{"compound": "tetragonal Ba2NpMoO6", "space_group": "I4/m, tetragonal", "method": "HSE06", "theoretical energy gap [eV]": 0.84}
{"compound": "Hg16Be16Te31Se", "space_group": "C2", "method": "HSEsol", "theoretical energy gap [eV]": 1.79}
{"compound": "cubic LaAlO3", "space_group": "Pm-3m", "method": "DD-r2SCANH with spin-orbit coupling", "theoretical energy gap [eV]": 5.76, "expt.": "LaAlO3 (rhombohedral perovskite, R-3c): band gap = 5.5 eV (single crystal, 300 K, VUV optical absorption)"}
{"compound": "tetragonal Sr24Hf3MoO32", "space_group": "P4/mmm, tetragonal", "method": "r²SCAN", "theoretical energy gap [eV]": 0.74}
{"compound": "monoclinic Cs2HgIBr3", "space_group": "P21/m, monoclinic", "method": "HSEsol", "theoretical energy gap [eV]": 3.54}
{"compound": "tetragonal Ba4Bi2O", "space_group": "I4mm, tetragonal", "method": "HSE06", "theoretical energy gap [eV]": 1.10}
{"compound": "1T-hafnium disulphide", "method": "HSE06", "theoretical energy gap [eV]": 1.71, "expt.": "band gap = 2.0 eV (1T layered)"}
{"compound": "HoFeI", "space_group": "R-3m", "method": "r2SCAN+rVV10", "remark": "4f levels left out", "theoretical energy gap [eV]": 0.00}
{"compound": "tetragonal SrBeS2", "space_group": "I-42d, tetragonal", "method": "HSE06", "theoretical energy gap [eV]": 3.64}
{"compound": "cubic ordered Mg0.75Cd0.25Te", "space_group": "P-43m, cubic", "method": "G0W0 with spin-orbit coupling", "theoretical energy gap [eV]": 3.14, "expt.": "Mg0.75Cd0.25Te (alloy, F-43m): band gap = 2.8 eV (film)"}
{"compound": "tetragonal BeGeSb2", "space_group": "I-42d, tetragonal", "method": "HSE06 with spin-orbit coupling", "theoretical energy gap [eV]": 0.31}
{"compound": "orthorhombic ordered MgSe0.8S0.2", "space_group": "Immm, orthorhombic", "method": "HSEsol", "theoretical energy gap [eV]": 2.69}
{"compound": "monoclinic HfSe2IBr", "space_group": "C2, monoclinic", "method": "HSE06+D3", "theoretical energy gap [eV]": 1.93}
{"compound": "tetragonal PbMg3Zn12Te16", "space_group": "I-4m2, tetragonal", "method": "HSEsol", "theoretical energy gap [eV]": 1.07}
{"compound": "cubic ordered ZnTe0.25Se0.75", "space_group": "P-43m, cubic", "method": "HSE06 with spin-orbit coupling", "theoretical energy gap [eV]": 1.93}
{"compound": "rhombohedral LiScSe2", "space_group": "R-3m, rhombohedral", "method": "HSE06 with spin-orbit coupling", "theoretical energy gap [eV]": 1.85}
{"compound": "triclinic AsTeS2", "space_group": "P1, triclinic", "method": "HSE06", "theoretical energy gap [eV]": 2.36}
{"compound": "β-cadmium indium selenide", "space_group": "I-4, tetragonal", "method": "G0W0 with spin-orbit coupling", "theoretical energy gap [eV]": 1.99, "expt.": "band gap = 1.3 eV (β, indirect, absorption edge)"}
{"compound": "hexagonal Ba3(BO3)As", "space_group": "P63/mmc, hexagonal", "method": "HSE06", "theoretical energy gap [eV]": 2.29}
{"compound": "Cd3ZnS4", "space_group": "P-43m", "method": "HSE06", "theoretical energy gap [eV]": 2.33}
{"compound": "IrSi7O16", "space_group": "C2", "method": "HSE06", "theoretical energy gap [eV]": 2.68}
{"compound": "orthorhombic Au2SiO3", "space_group": "P212121, orthorhombic", "method": "evGW0", "theoretical energy gap [eV]": 2.13}
{"compound": "CaPdF4", "space_group": "I4/mcm", "method": "r²SCAN", "theoretical energy gap [eV]": 1.48}
{"compound": "trigonal CdSb4Te7", "space_group": "P-3m1, trigonal", "method": "optB86b-vdW", "theoretical energy gap [eV]": 0.00}